First-principles data

With HSE03, we obtain for CrSbF6 in R-3 a theoretical band gap of 4.0 eV. With HSE03, we obtain for Ti$_4$IrNi$_3$ in R$\bar{3}$m ((0001)-plane biaxial strain: +0.8%) a theoretical band gap of 0.0 eV. Calculations on Cd$_2$Hg$_2$ZnSe$_3$S$_2$ in Cm ((100)-plane biaxial strain: +2%) with GW (G0W0@r2SCAN) yield a theoretical smallest direct gap of 0.848 eV. Calculations on SnIn$_2$GeP$_4$ in Fmm2 (under biaxial strain of +3% in the (001) plane, other dimensions fixed) with GGA-PBEsol yield a theoretical band gap of 0.0 eV. With GGA-PBEsol, we obtain for iron monostannide in C2/m (↑↓↑↓ spin stacking of (010) planes) a magnetic moment of 0.0 μB per atom. Calculations on antimony oxybromide in P4/nmm (using the AmOBr cell parameters) with MS-B86bl yield a theoretical smallest direct gap of 1.718 eV. Calculations on monoclinic ZrO2 in P21/c with GGA-PBEsol yield a volume of 12 Å³ per atom. Experimentally, ZrO2 (P21/c) has a volume of 11.72 Å³/atom (diffraction). With r2SCAN meta-GGA, we obtain for lead orthogermanate in I4/mmm (at a pressure of 16 GPa) a hole mass (harmonic mean over directions) of 0.590 m_e.